Calculated properties

formula; space group; case; functional; remark; result; measured
CaF2-type uranium dinitride; -; -; r²SCAN; -; "ε∞ 19.0; ε0 − ε∞ 46.5; refractive index 4.36; birefringence 0.000; optical reflectivity at photon energies below Eg 0.393; optical polarizability 7.46 Å³ per formula unit"; -
Mn2FeGaO6 (manganese iron gallium oxide); P1, No. 1; -; HSE; -; "ε∞ 5.59; refractive index 2.36; birefringence 0.201; optical reflectivity at photon energies below Eg 0.164; optical polarizability 14.6 Å³ per formula unit"; -
GdY3V4O16 (gadolinium yttrium vanadium oxide); C222, No. 21; at a temperature of 300 K; r²SCAN; -; "frequency below which phonons contribute 50% of κL 69 1/cm; frequency below which phonons contribute 90% of κL 196 1/cm"; -
Mg2V3O8 (magnesium vanadium oxide); P6_3mc, No. 186; -; r2SCAN+U; "has imaginary modes; without LO-TO splitting"; top zone-centre optical mode 748 1/cm; -
ThCr2Si2-type BaRh2As2; -; -; r²SCAN; -; "ħω_p 4.1 eV; ⟨v_F²⟩^(1/2) 0.47 ×10⁶ m/s; logarithmic average phonon frequency ω_log 13 meV; ħω̄_2 16 meV; electron-phonon coupling constant λ times mean square phonon energy 130 meV²; phonon energy ħω where cumulative λ(ω) reaches λ/2 14 meV"; -
Rh2Si (rhodium silicide); Pnma, No. 62; -; r²SCAN; -; "average phonon frequency of the Rh atoms 168 1/cm; average phonon frequency of the Si atoms 302 1/cm"; -
Ca2La3Sb3O14; R-3m, No. 166; at a temperature of 300 K; r²SCAN; -; "median mean free path of heat-carrying phonons 34 nm; median group velocity vg of the heat carriers 3.5 km s⁻¹; median relaxation time τ of the heat carriers 6.1 ps"; -
D03-ordered triiron aluminide; -; -; r²SCAN; -; "pressure dependence ∂νi/∂P of the highest-frequency vibration 3.3 cm-1/GPa; −d ln ω_max/d ln V 1.40; lowest mode Grüneisen constant from 50 cm-1 upwards 1.4; volumetric elastic modulus 150 GPa"; bulk modulus 144 GPa (single crystal, single-crystal elastic constants)
Cu2AlSe2S; Cc, No. 9; at a temperature of 300 K; r²SCAN; "metallic, and in good metals electrons carry most of the heat; the lattice part leaves out scattering by electrons, so may be too high"; "lattice thermal conductivity κL of an individual 100 nm crystallite along the a axis 3.3 W m⁻¹ K⁻¹; intragrain lattice thermal conductivity along b for a grain size of 100 nm 3.2 W m⁻¹ K⁻¹; lattice contribution to the thermal conductivity along c within one grain of size 100 nm 3.4 W m⁻¹ K⁻¹"; -
YWB4 (yttrium tungsten boride); Pbam, No. 55; holes; r2SCAN + SOC; The undoped crystal's own electrons and holes change the coefficient by 10 μV/K or more up to 10¹⁸ per cm³ at 300 K, up to 10¹⁹ at 600 K and up to 10²⁰ at 900 K, and the second set's often at heavier doping and lower temperature too. Those values, of which some even have their sign reversed, hang on the gap, and on giving electrons and holes the same relaxation time. r2SCAN usually makes a gap too narrow. HSE06 gives these bands a gap of 0.44 eV; "absolute Seebeck coefficient S(T = 900 K) at doping level N = 1e+18 cm⁻³ -65 μV/K; absolute Seebeck coefficient S(T = 900 K) at doping level N = 1e+19 cm⁻³ -43 μV/K; absolute Seebeck coefficient S(T = 900 K) at doping level N = 1e+20 cm⁻³ 126 μV/K; absolute Seebeck coefficient S(T = 900 K) at doping level N = 1e+21 cm⁻³ 142 μV/K"; -
Mg2InSbO6; R3, No. 146; holes; r2SCAN + SOC; -; "absolute Seebeck coefficient S(T = 600 K) at doping level N = 1e+18 cm⁻³ 847 μV/K; absolute Seebeck coefficient S(T = 600 K) at doping level N = 1e+19 cm⁻³ 649 μV/K; absolute Seebeck coefficient S(T = 600 K) at doping level N = 1e+20 cm⁻³ 450 μV/K; absolute Seebeck coefficient S(T = 600 K) at doping level N = 1e+21 cm⁻³ 252 μV/K"; -
RhSn2; Cmce; -; r²SCAN; -; formation energy -0.40 eV per atom; -
NaTmGeO4; Pnma, No. 62; -; r²SCAN; -; "maximum phonon frequency 864 1/cm; highest LO phonon frequency at Γ 864 1/cm; arithmetic mean of the phonon frequencies 350 1/cm; equivalent Debye temperature for the first phonon frequency moment 671 K; largest phonon band gap 99 1/cm; ZPVE 65.0 meV per atom"; -
Ti3O; P-31c; at 600 K; r²SCAN; -; "cubic anharmonic force as a percentage of the harmonic force at classical thermal displacements 20; percentage contribution of four-phonon processes to the scattering of heat-carrying phonons 5"; -
AgBi2InS5; Cmc21; electrons; r2SCAN + SOC; The undoped crystal's own electrons and holes change the coefficient by 10 μV/K or more up to 10¹⁸ per cm³ at 900 K, and the second set's often at heavier doping and lower temperature too. Those values hang on the gap, and on giving electrons and holes the same relaxation time. r2SCAN usually makes a gap too narrow. HSE06 gives these bands a gap of 1.51 eV; "highest power factor normalised by the relaxation time at room temperature 5.3 ×10¹⁰ W/(m K² s); highest power factor normalised by the relaxation time at 600 K 14 ×10¹⁰ W/(m K² s); highest power factor normalised by the relaxation time at 900 K 20 ×10¹⁰ W/(m K² s)"; -
BaSrBiSbO6; P-1, No. 2; -; r²SCAN; -; "ε∞ 4.77; ε0 − ε∞ 23.2; refractive index 2.18; birefringence 0.031; optical reflectivity at photon energies below Eg 0.138; optical polarizability 20.3 Å³ per formula unit"; -